Calculated properties

formula, space group, system, theory, theoretical band gap [eV], measured
trigonal TiSn₂SSe₅, P3m1, "+3% uniaxial strain along [11-20], other dimensions held", HSE03, 0.6, -
hexagonal NaLaPt₁₀, P6/mmm, -, SCAN, 0.0, -
rhombohedral SnTiC₂, R3̄m, -2.4% biaxial strain in the (0001) plane, revPBE, 0.0, -
orthorhombic Ga₄SnSiO₁₀, Amm2, -, DFT-r2SCAN, 3.0, -
Mg2SnSiN4, Ama2, -, DFT-PBEsol, 0.8, -
trigonal Hf₂ZrSe₆, P3̄m1, -1% biaxial strain in the (0001) plane, DFT (LDA), 0.0, -
monoclinic MgCd₅S₃Te₃, Pm, -, DFT-PBE, 0.6, -
hexagonal Ge₂Bi₂Te₅, P3̄m1, -0.5% biaxial strain in the (0001) plane, r²SCAN+rVV10, 0.8, -
tetragonal Sr₂HfZrO₆, P4/mmm, -, DFT-PBE, 3.6, -
monoclinic ordered MoSe₀.₂₅Te₁.₇₅, Pm, -0.8% biaxial strain in the (001) plane, HSE06@PBE, 1.1, -
rhombohedral Na₂NbBiO₆, R3̄, -, HSE06@PBE, 2.7, -
TiO2, P42/nmc, -, GW (G0W0 from PBE), 3.8, TiO2 (phase not stated): band gap 3.2 eV
monoclinic CdZnCl₂Br₂, Cm, -, DFT (LDA), 2.8, -
LiCa2YTi4O12, I4/mmm, at 4 GPa, WC, 2.0, -
CuInSe2, P-4m2, +1% biaxial strain in the (001) plane, WC, 0.0, "unstrained CuInSe2 (chalcopyrite, I-42d): band gap 1.0 eV (298 K)"
rock-salt BaSe, Fm-3m, +0.75% biaxial strain in the (001) plane, HSE06@PBE, 2.7, unstrained BaSe (Fm-3m): band gap 3.7 eV
tetragonal Cs₂PbSnI₆, P4/m, -, PBE0@PBE, 1.9, "CsPb0.5Sn0.5I3 (alloy, Pnma): band gap 1.34 eV (film, optical absorption)"
NaCl-type calcium selenide, -, +2.25% shear strain between [001] and [110], GW (G0W0 from PBE), 3.5, "unstrained CaSe (NaCl type, Fm-3m): band gap 3.85 eV (single crystal, 2 K, indirect, X conduction band to Gamma valence band)"
CuAu-ordered GaAlN2, P-4m2, -1% uniaxial strain along [001], DFT-HSE06, 4.2, -
GeSiO4, C2221, -, HSE06@PBE, 6.3, -
rock-salt ZrN, Fm-3m, +3% uniaxial strain along [001], PW91, 0.0, "unstrained ZrN (Fm-3m): band gap 0 eV (a metal, no gap)"
ZrNbCN, R3m, -, rSCAN, 0.0, -
monoclinic Cu₄SiCO₆, C2, -, HSE03, 2.7, -
tetragonal HfTiAg, I4mm, -0.5% biaxial strain in the (100) plane, DFT (LDA), 0.0, -
trigonal InGaSSe, P3̄m1, +1.2% biaxial strain in the (0001) plane, HSE06@PBE, 1.1, -
hexagonal Cs₄SnPI₃, P6̄m2, -, DFT-HSE06, 0.0, -
Ga5AlSb6, P3m1, -, TASK, 0.9, -
cubic perovskite sodium magnesium fluoride, -, -, r²SCAN+rVV10, 7.0, -
hexagonal lithium iodide, -, -, PBEsol+D3, 4.2, "LiI (P63mc): optical gap 6.12 eV (film, exciton spectrum)"
Sb₂Ge₂S₅, -, nanosheet, HSEsol, 1.0, -
tetragonal ordered Zr₀.₅Ti₀.₅O₂, P4̄m2, at 2.5 GPa, r²SCAN0, 5.0, "Zr0.5Ti0.5O2 (alloy, Pbcn) at ambient pressure: band gap 3.65 eV (diffuse reflectance at room temperature)"
trigonal ZrSSe, P3m1, -, r²SCAN+rVV10, 0.8, "ZrSSe (alloy, P-3m1): band gap 1.32 eV (optical absorption)"